Within r2SCAN, LiMnO2 [P21/c] is found to have a largest local moment of 3.21 μB, a saturation magnetization of 0.00 T and a magnetic energy difference ΔE = E_other − EFM (lowest-energy other order) of -45 meV per magnetic atom. In the lab, LiMnO2 (Pmmn) shows an ordered moment of 3.69 μB (for Mn, at 11 K, by neutron diffraction, on a powder).
Within r²SCAN+rVV10, tetragonal CsOsTeO6 [P4122] is found to have a largest local moment of 1.30 μB and a saturation magnetization of 0.27 T.
Within r²SCAN+U, tetragonal NaMnFeF6 [P42nm] is found to have a largest local moment of 4.22 μB, a saturation magnetization of 0.00 T and a magnetic energy difference ΔE = E_other − EFM (lowest-energy other order) of -70.1 meV per magnetic atom. As measured, NaMnFeF6 (P321) has an ordered moment of 4.7 μB (for Mn, 2 K, neutron powder diffraction).
tetragonal CdMn3Te4 [I-42m] was studied in r2SCAN, where its largest local moment equals 4.38 μB, its saturation magnetization equals 0.00 T and its magnetic energy difference ΔE = E_other − EFM (lowest-energy other order) equals -72 meV per magnetic atom.
GdPS [Pnma] was studied in PBE, where its largest local moment equals 6.90 μB, its saturation magnetization equals 0.00 T, its magnitude of the spin polarisation P at the Fermi energy equals 0.0 % and its magnetic energy difference ΔE = E_other − EFM (lowest-energy other order) equals -6 meV per magnetic atom.
Within r2SCAN, rhombohedral LiVF3 [R3c] is found to have a largest local moment of 2.27 μB, a saturation magnetization of 0.65 T and a magnetic energy difference ΔE = E_other − EFM (lowest-energy other order) of 1 meV per magnetic atom.
Within r2SCAN, FeSbAs [Pmn21] (remark: the magnetic order is undecided) is found to have a largest local moment of 1.71 μB and a magnitude of the spin polarisation P at the Fermi energy of 0.0 %.
Within r²SCAN+U, tetragonal Ni2(PO4)F [I41/amd] is found to have a largest local moment of 1.73 μB, a saturation magnetization of 0.00 T and a magnetic energy difference ΔE = E_other − EFM (lowest-energy other order) of -10 meV per magnetic atom.
Within r²SCAN+U, ScVCl2F4 [P1] (remark: the magnetic order is undecided) is found to have a largest local moment of 1.53 μB, a saturation magnetization of 0.18 T and a magnetic energy difference ΔE = E_other − EFM (lowest-energy other order) of 0.0 meV per magnetic atom.
orthorhombic Mg2CoFeO4 [Imma] was studied in r²SCAN+U, where its largest local moment equals 3.50 μB, its saturation magnetization equals 1.06 T and its magnetic energy difference ΔE = E_other − EFM (lowest-energy other order) equals 8 meV per magnetic atom.
Within PBE, alpha-cerium trialuminide is found to have a largest local moment of 0.45 μB, a saturation magnetization of 0.07 T, a magnitude of the spin polarisation P at the Fermi energy of 56 % and a magnetic energy difference ΔE = E_other − EFM (lowest-energy other order) of 6 meV per magnetic atom. When CeAl3 (P63/mmc) is measured, the ordered moment is 0.3 μB (for Ce).
Within r²SCAN+U, Cu3CrF12 [P21/m] is found to have a largest local moment of 2.17 μB and a saturation magnetization of 0.00 T.